Computed values

Within r²SCAN, the (110) facet of L21 TiCo₂Mn (6.2 Å thick layer) (remark: doubtful) is found to have a calculated energy gap of 0.00 eV.
Within HSE06@PBE, the (110) surface of zinc-blende ZnS (space group F-43m) (5.8 Å film) is found to have a calculated energy gap of 3.53 eV. When bulk ZnS (sphalerite, F-43m) is measured, the band gap is 3.6 eV (at Γ).
A freestanding sheet of InSb₃Se₃TeS₂ was studied in HSEsol, where its calculated energy gap equals 1.17 eV.
Pd₃Pt₅Ge₄Si₄ (space group Cm) was studied in WC, where its calculated energy gap equals 0.00 eV.
The (112̄0) facet of CuPt-type InGaAs₂ (8.3 Å thick layer) was studied in HSE, where its calculated energy gap equals 1.73 eV. Measurements on bulk Ga0.5In0.5As (alloy, F-43m) find a band gap of 0.81 eV.
Within r2SCAN0, the (010) facet of CoP₂ (space group P2₁/c) (11.1 Å thick layer) (remark: doubtful: the step to a band edge, which was taken from another method's bands, may not hold here) is found to have a calculated energy gap of 1.21 eV. As measured, bulk CoP2 (P21/c) has a band gap of 0.34 eV (powder, temperature dependence of resistivity).
MoSSe (space group P-3m1) was studied in MS2, where its calculated energy gap equals 0.69 eV. When MoSSe (P3m1) is measured, the optical gap is 1.78 eV (film, 1 layer, 0 K, photoluminescence of the neutral exciton).
Within RPBE, rhombohedral BaTiO₃ is found to have a calculated energy gap of 2.89 eV. Experimentally, BaTiO3 (perovskite, P4mm) has a band gap of 3.3 eV (approximate).